GAM gives RuPd2Pt6 [Immm] (remark: doubtful: the run may have ended in a false, metastable or unconverged electronic or spin state) a density of states within about 0.2 eV of the Fermi level of 2.056 states/eV per atom and a largest spin moment on one atom of 0.000 μB.

MACE-MPA-0+D3(BJ) (machine-learned potential) predicts that triclinic C15H26O3S [P1] has a volume of 9 Å³/atom. Measurements on it find a volume of 8.56 Å³/atom (293 K, diffraction).

SG4 predicts that monoclinic C3H9ClSi [P2_1/m] (remark: doubtful) has a hole mass (harmonic mean over directions) of 2.183 m_e.

PET-OMAD-S (machine-learned potential) predicts that BAlN2 [Pca21] (+3% biaxial strain in the (001) plane) has an energy relative to the unstrained cell of 22.96 meV/atom and a mean in-plane stress, positive in tension of 15.04 GPa.

AM05 gives tetragonal Li8Zn [I4/mmm] a lowest optical phonon at the zone centre (negative if imaginary) of 123.7 cm⁻¹.

MACE-MPA-0 (machine-learned potential) gives cubic AgO6ScSr2 [Fm-3m] a formation energy of -2.1 eV/atom.

rVV10 predicts that C32H22CuN8O4S4 [P1] (at 2 GPa) has a longest distance from S to its first shell of neighbours of 1.739 Å and a change in volume of -9.325 %.

r2SCAN+D4 gives hexagonal BGaN2 [P-6m2] (under 1 GPa pressure) a calculated smallest direct gap of 2.128 eV.

DD-r2SCANH gives C6H4Br2O2Se [Pc] a calculated smallest direct gap of 5.434 eV.

DFT (r2SCAN) gives MgPb3S3Se [R3m] (+3% biaxial strain in the (0001) plane) a strain normal to the (0001) plane of -2.799 %.

PBEsol+SOC gives monoclinic Co2Mg3Y2 [C2/m] a density of states within about 0.2 eV of the Fermi level of 0.770 states/eV per atom.

hybrid DFT (HSE06) gives monoclinic Na2O4SbY [P2/m] (remark: doubtful: it includes the strain energy of another functional's geometry) a formation energy of -2.1 eV/atom.

rVV10 gives monoclinic C6Cl2N2S4 [P2_1/c] a formation energy of 0.1 eV/atom.

DD-RSH-CAM gives wolframite indium niobate (under biaxial strain of -2% in the (001) plane) a calculated band gap of 6.0 eV.

r2SCAN+D3(BJ)-ATM gives triclinic C9H7N5 [P-1] (under 4.5 GPa pressure) (remark: doubtful) a hole mass (harmonic mean over directions) of 2.687 m_e.

DFT (r2SCAN) predicts that Mn4CdGaC2 [P-6m2] (on the lattice of Mn4ZnGaC2) has a magnetic moment of 1.2 μB/atom.

DFT (LDA) gives trigonal BrLaNiO6 [P312] (spin spiral with a rotation angle of 120°) (remark: doubtful: this method may have relaxed the cell to another structure than the given one) a largest spin moment on one atom of 0.000 μB and an energy relative to the parallel start of 0.000 meV per Ni atom.

DFT (r2SCAN) gives tetragonal MoNbO5 [P4/nmm] a formation energy of -2.5 eV/atom.

DFT (LDA) gives cubic CuInNi2 [Fm-3m] a volume of 12 Å³/atom.

DFT (r2SCAN) gives tetragonal Al2HgO4 [P-42m] a shear modulus (Hill average) of 37.42 GPa, a Young's modulus (Hill average) of 101.0 GPa, an elastic constant C11 of 140.7 GPa, an elastic constant C12 of 109.5 GPa and an elastic constant C13 of 81.99 GPa.

hybrid DFT (HSE06) predicts that tetragonal B3CNi8 [P422] (under biaxial strain of -1.2% in the (110) plane) has a volume of 8 Å³/atom.

rev-vdW-DF2 predicts that Hf2Se5S [Pm] has a volume of 23 Å³/atom.

DFT (PBEsol) gives tetragonal CaHgSi2Zn [I-4m2] a formation energy of -0.2 eV/atom.

HISS gives tetragonal CoCrTa2 [P4/mmm] a density of states within about 0.2 eV of the Fermi level of 0.456 states/eV per atom and a mean Fermi velocity of 4.540 10⁵ m/s.